DFT (PBEsol) predicts that the point defect Mn_Ni (next to 1 Bi, 2 In, 6 Ni and 2 Sb) in Ni6In2BiSb (Pmm2, No. 25) (8.33% Mn doping) has a lattice parameter a of 4.201 Å, a lattice parameter b of 5.132 Å, a lattice parameter c of 7.324 Å, a doped-site bond distance d_avg, averaged over the 11 nearest neighbours of 2.618 Å and a relative change in volume per atom of 1.367 %. DFT (r2SCAN) gives the (110) Pd surface (Fm-3m, No. 225) (film thickness 9.6 Å) a vacuum work function of 4.89 eV. Experiment gives it a work function of 5.13 eV ((110) face, Experiment quoted from Yagi et al.). DFT-LDA gives the neutral point defect Se_i in trigonal Se (pure-element reservoirs, 27-atom supercell) (remark: doubtful: it includes the strain energy of another functional's geometry) a formation enthalpy of 2.28 eV. DFT (PBEsol) gives the (11-20) In4GaAs2Sb3 surface (R3m, No. 160) (film thickness 6.7 Å) an EA of 4.53 eV. DFT (PBEsol) gives a 2D form of MnPSe3 a D(E) averaged from about 0.4 eV below to about 0.4 eV above EF of 0.333 states/eV per atom, a spin polarisation in the vicinity of the Fermi level of 33.78 % and a highest spin magnetic moment among all atomic sites of 3.984 μ_B. PW91 gives the point defect Sb_Se (next to 2 Ta and 1 Zr) in a sheet of HfZrTaSe6 (substituted fraction x = 1/18) (remark: doubtful: it includes the strain energy of another functional's geometry) a ΔE_sub of 1.90 eV. LAK gives beta-Ga2O3 (C2/m) (remark: doubtful: it includes the strain energy of another functional's geometry) a formation energy of -2.20 eV/atom. Measurements on it find a formation enthalpy of -1080 kJ/mol (298 K). DFT (PBEsol) gives the neutral point defect Bi_Ru in BiRuO3 (R3c, No. 161) (pure-element reservoirs, 30-atom supercell) a formation enthalpy of 0.49 eV.